Formula; Symmetry; Case; Theory; Remark; Result; measured
B1 iron monoxide; -; (001) biaxial strain, ε = -1%; LDA; -; atomic volume 9.1 Å³ per atom; unstrained FeO (Fm-3m): volume = 10.12 Å³/atom (298 K, diffraction)
YScAlN3; P3m1, no. 156; -; PET-OMAD-S (machine-learned potential); -; formation energy -1.64 eV atom⁻¹; -
Hf2Ti3N5; C2/m; -1% biaxial strain in the (001) plane; PBEsol; -; atomic volume 10.1 Å³ per atom; -
Sr2TiCoO6; P4/mmm; +1.5% uniaxial strain along [001]; PBEsol; -; atomic volume 11.2 Å³ per atom; -
TiSSe; P3m1, no. 156; keeping the HfSSe lattice; r2SCAN+D3(BJ); -; "C13 -1.02 GPa; C33 12.55 GPa; C44 8.23 GPa; polycrystalline Poisson's ratio ν (Hill average) 0.101"; -
Ge2SnSe2Te; Imm2, no. 44; +3% [001]/[100] shear strain; PET-OMAD-S (machine-learned potential); -; "energy difference ΔE with respect to the unstrained lattice 3.453 meV atom⁻¹; stress in shear 1.461 GPa"; -
ordered Mo0.5W0.5S2; P-6m2, no. 187; (0001) biaxial strain, ε = -2%; LDA; without LO-TO splitting; ω_max(Γ) 481 cm-1; -
CdTaO3; Pm-3m, no. 221; -; SevenNet-0 (machine-learned potential); without LO-TO splitting; ω_max(Γ) 491 cm-1; -